compound & space group & system & experiment & functional & remark & result \\
\hline
Ba3Sc2O6 & I4/mmm & on the lattice of Ba3In2O6 & - & rSCAN & - & calculated lowest direct bandgap 2.337 eV \\
lead(II) titanate (PbTiO3) & - & 2D sheet & - & r2SCAN+rVV10 & doubtful & E_vac − E_CBM 1.9 eV \\
ordered PbI0.25Br1.75 & Cm, no. 8 & - & - & PBE0 & - & calculated lowest direct bandgap 4.084 eV \\
zinc-blende aluminium arsenide & - & - & volume 22.67 Å³/atom (diffraction) & r2SCAN & - & V/N 23 Å3/atom \\
MnTaN2 & P-6m2, no. 187 & - & - & PBE & not the ground state & a 2.912 angstrom; lattice constant c 5.442 angstrom; density 10.96 g/cc; ⟨dNN⟩ 2.157 angstrom \\
HfTaCSi & R3m, no. 160 & - & - & PBE & - & electronic density of states near the Fermi level (within about 0.2 eV) 0.559 states/eV per atom; average electron speed at the Fermi level 4.443 10⁵ m/s \\
NaCu2 & Fd-3m, no. 227 & - & - & optB88-vdW & without LO-TO splitting & highest phonon wavenumber at q = 0 (without LO–TO splitting) 260 cm^-1 \\
ordered Mg0.5Zn0.5HfO3 & R3, no. 146 & -2.4% (0001) biaxial strain & - & r2SCAN & - & mean in-plane normal stress in the tension-positive convention -10.15 GPa \\
hafnium triselenide (HfSe3) & - & 2D sheet, using the HfTe3 cell parameters & - & HSE06 & - & valence band maximum below the vacuum level 5.8 eV \\
AgAlSSe & Cc, no. 9 & +0.75% (010) biaxial strain & - & PBE & - & harmonic mean of the directional hole effective masses 0.497 mₑ; energy difference ΔE with respect to the unstrained lattice 0.694 meV atom⁻¹; mean in-plane normal stress in the tension-positive convention 0.667 GPa \\
AlTiGeN & P-6m2 & at 1.5 GPa & - & rev-vdW-DF2 & - & volume change -3.348 % \\
Ge2SnSe2Te & Imm2, no. 44 & strained +3% in shear between [001] and [100] & - & mBJ & - & calculated lowest direct bandgap 0.382 eV \\
Sc3AlGaN5 & Cm & - & - & PBEsol & - & formation energy per atom -1.5 eV per atom \\
PtSe2 & - & sheet, -2.4% uniaxial strain in its plane, at right angles to a shortest lattice vector & - & PBE & - & harmonic mean of the directional hole effective masses 1.803 mₑ; energy difference ΔE with respect to the unstrained lattice 5.110 meV atom⁻¹; uniaxial stress (tension positive) -1.589 N/m \\
SbOBr & - & sheet & - & LDA & - & calculated lowest direct bandgap 2.784 eV \\
W3Se5S & - & 2D sheet & - & GFN1-xTB (tight binding) & - & calculated E_gap 2.1 eV \\
HfTiN2 & R3m & - & - & PBEsol & - & formation energy per atom -1.6 eV per atom \\
Ag3In5 & Amm2 & - & - & PBE & doubtful: it includes the strain energy of another functional's geometry & formation energy per atom 0.1 eV per atom \\
antifluorite dilithium selenide & Fm-3m, no. 225 & - & density 2.83 g/cm³ (fluorite, X-ray), a = 6.005 Å (antifluorite) & r2SCAN & - & density 2.891 g/cc; ⟨dNN⟩ 2.587 angstrom; a 5.975 angstrom; Se-site bond length averaged over the 8 nearest neighbours 2.587 angstrom \\
KBaZrNbO6 & F-43m, no. 216 & - & - & PBEsol & - & formation energy per atom -3.0 eV per atom \\
ordered Ge0.125Si0.875 & Cm, no. 8 & at p = 1 GPa & - & PBEsol & - & lowest q = 0 optical phonon frequency ν_opt (minus sign if imaginary) 88.14 cm^-1 \\
MgZn2O3 & P3m1, no. 156 & +2.4% equibiaxial strain in (0001), other strain components zero & - & rigid-ion Morse (force field) & - & energy difference ΔE with respect to the unstrained lattice 12.98 meV atom⁻¹; mean in-plane normal stress in the tension-positive convention 6.937 GPa \\
Ge2SiN4 & Cc, no. 9 & strained +1.12% in shear between [010] and [001] & - & r2SCAN & - & energy difference ΔE with respect to the unstrained lattice 0.479 meV atom⁻¹; shearing stress 1.218 GPa \\
W6ZnSiSe6 & P-6 & +0.75% uniaxial strain along [0001] & - & PBE & - & V/N 20 Å3/atom \\
LuAlO3 & R3m & -1% biaxial strain in the (0001) plane & - & PBE0@PBE & - & calculated E_gap 6.3 eV \\
Fe2Mo & P63/mmc, no. 194 & uniaxial [11-20] strain of +1% & - & CHGNet 0.3.0 (machine-learned potential) & - & energy difference ΔE with respect to the unstrained lattice 0.443 meV atom⁻¹; σ_uniaxial (tensile > 0) 1.152 GPa \\
orthorhombic barium dibromide & Pnma, no. 62 & at p = 4 GPa & - & PBEsol & - & calculated E_gap 3.8 eV \\
ordered Zr0.5Ti1.5VN3 & Pmm2, no. 25 & +1.6% equibiaxial strain in (001), other strain components zero & - & PBEsol & - & electronic density of states near the Fermi level (within about 0.4 eV) 0.604 states/eV per atom; energy difference ΔE with respect to the unstrained lattice 10.10 meV atom⁻¹; mean in-plane normal stress in the tension-positive convention 10.50 GPa \\
InGa3Al2As6 & P3m1 & +1% biaxial strain in the (11-20) plane, other dimensions held & - & r2SCAN & - & harmonic mean of the directional hole effective masses 0.199 mₑ; energy difference ΔE with respect to the unstrained lattice 2.407 meV atom⁻¹; mean in-plane normal stress in the tension-positive convention 1.675 GPa \\
NiCoSi & Pnma, no. 62 & - & - & PET-OMat-S (machine-learned potential) & - & V/N 11 Å3/atom \\
Pt3TeSSe4 & - & 2D sheet, uniaxial strain εxx = -0.8%, x ∥ shortest lattice vector & - & PBEsol & doubtful & E_vac − E_CBM 4.6 eV \\
ordered Cd0.5Zn0.5Te & P3m1, no. 156 & uniaxial [1-100] strain of +0.8% & - & PBE & - & calculated lowest direct bandgap 0.786 eV \\